1. BAsO4 in #20: HSE06 hybrid DFT magnetic moment 0.00 μB per atom
2. MgTcO3 in R-3: r2SCAN meta-GGA max. atomic moment 1.66 μ_B, magnetization 0.00 T
3. OsFeO4 in #30: r2SCAN+U average volume per atom 10.5 Å³/atom
4. Cs5AuBi2 in I4/mcm: r2SCAN+rVV10 magnetic moment 0.00 μB per atom
5. V2Mo3SiB2 in C2: r2SCAN meta-GGA average volume per atom 11.9 Å³/atom
6. Li8GeO6 in #148: r2SCAN meta-GGA average volume per atom 8.0 Å³/atom [experiment: Li8GeO6 (P63cm): volume = 9.37 Å³/atom (diffraction)]
7. Cu2PbSiS4 in #152: r2SCAN+rVV10 magnetic moment 0.00 μB per atom
8. TaAgRb2S4 in #70: HSE06 hybrid DFT calculated band-gap energy 3.53 eV
9. RbTlTe in P31m: r2SCAN+rVV10 bulk modulus K 20 GPa
10. LuLiO2 in #141: HSE06 hybrid DFT calculated band-gap energy 5.87 eV
11. Ca3BaSi2O8 in #11: r2SCAN meta-GGA theoretical density 3.47 g/cm^3, formation energy with respect to competing phases 40 meV per atom, cohesive energy of the solid 6.16 eV/atom
12. Tl3SbTe3 in #160: HSEsol calculated band-gap energy 0.68 eV
13. LiCuFeF6 in P42nm: r2SCAN+U theoretical density 4.08 g/cm^3, formation energy with respect to competing phases 10 meV per atom
14. CdSr3Br8 in #166: vdW-DF3-opt2 heat of formation -1.80 eV/atom
15. Mn7Ti6H2 in #12: DFT (PBEsol) theoretical density 6.51 g/cm^3, DOS at the Fermi level 0.93 per eV per atom
16. CdTl2SiTe4 in #121: r2SCAN meta-GGA heat of formation -0.36 eV/atom